Calculated properties

formula; space group; system; method; calculated E_gap [eV]; measured
Ag2 Mg1 Sn1; Pmma, no. 51; -; DFT (PBE); 0.0; -
Rb2KFeF5; Pmm2; -; HSE06 hybrid DFT; 3.3; -
Cu1 S2 Sc1; R-3m, no. 166; -; HSE06 hybrid DFT; 2.3; Cu1 S2 Sc1 (P3m1): band gap = 2.05 eV (powder, diffuse reflection spectroscopy)
Li2 S3 Zr1; C2/m, no. 12; -; HSE06 hybrid DFT; 2.2; -
Li1 O4 Rb2 V1; Cmc21, no. 36; -; DD-r²SCANH with spin-orbit coupling; 7.8; optical gap = 3.8 eV (at an unstated temperature, by diffuse reflectance, on a polycrystalline sample)
hexagonal K2GeF6; P63mc, no. 186; -; r2SCAN meta-GGA; 7.3; -
Cs2 Pt1 S2; Immm, no. 71; -; r²SCAN+rVV10; 1.5; -
H1 O1 Tl1; R-3m, no. 166; -; HSE06 hybrid DFT; 2.1; -
Sc2Hf5O13; P1; -; DFT (PBE); 4.3; -
Co1 Sc2 Si2; C2/m, no. 12; -; r2SCAN meta-GGA; 0.0; -
Br1 Cl5 Pd3; Cm, no. 8; -; HSE06 hybrid DFT; 2.2; -
Ag1 F8 Hg1; P-1, no. 2; -; DFT (PBE); 0.7; -
La2 Li1 O6 Os1; C2/m, no. 12; -; HSE06 hybrid DFT; 2.5; -
KNa2P; Pmmn; -; LAK; 1.0; -
Rb2 Sn4 Sr1; P63mc, no. 186; no spin; DFT (PBE); 0.6; -
Ac1 Cs1 Hg1 Te3; Cmcm, no. 63; -; HSE06 hybrid DFT; 1.8; -
Mn8FeGe; P4/nmm; -; r2SCAN meta-GGA; 0.0; -
Rb2Ag2SiTe4; Ccce; -; r²SCAN+rVV10; 1.4; -
Cl3 F1 Fe1 Tl1; Amm2, no. 38; -; r²SCAN+U+rVV10; 1.5; -
Li14 O13 Si3; C2/c, no. 15; -; HSE06 hybrid DFT; 6.5; -
NaBaP; P-62m; -; HSEsol; 1.5; -
fergusonite LuNbO4; -; -; HSE06 hybrid DFT; 5.2; -
Al1 Cd1 Cl5; I-4, no. 82; -; HSEsol; 4.4; -
Cs1 I3 Mn1; Pm-3m, no. 221; -; r²SCAN+rVV10; 2.1; -
I3 Tl1; Pnma, no. 62; -; HSE06 hybrid DFT; 2.2; -
CaAl2Se4; Cccm; -; HSE06 hybrid DFT; 3.9; -
Cl1 Tl1; P63/mmc, no. 194; -; HSE06 hybrid DFT; 2.8; Cl1 Tl1 (Pm-3m): band gap = 3.2 eV (single crystal, luminescence excitation spectra)
In1 Lu1 O3; R3c, no. 161; -; HSE06 hybrid DFT; 4.1; -
H1 I1 S1; P21, no. 4; -; r²SCAN+D4; 1.9; -
As2 Ga1 K2 Na1; Ibam, no. 72; -; DD-r²SCANH with spin-orbit coupling; 2.0; -
In2 Mg2 O5; Cmcm, no. 63; -; r2SCAN meta-GGA; 2.6; -
As2 Au1 Be2 Na1; P-3m1, no. 164; -; HSEsol; 0.3; -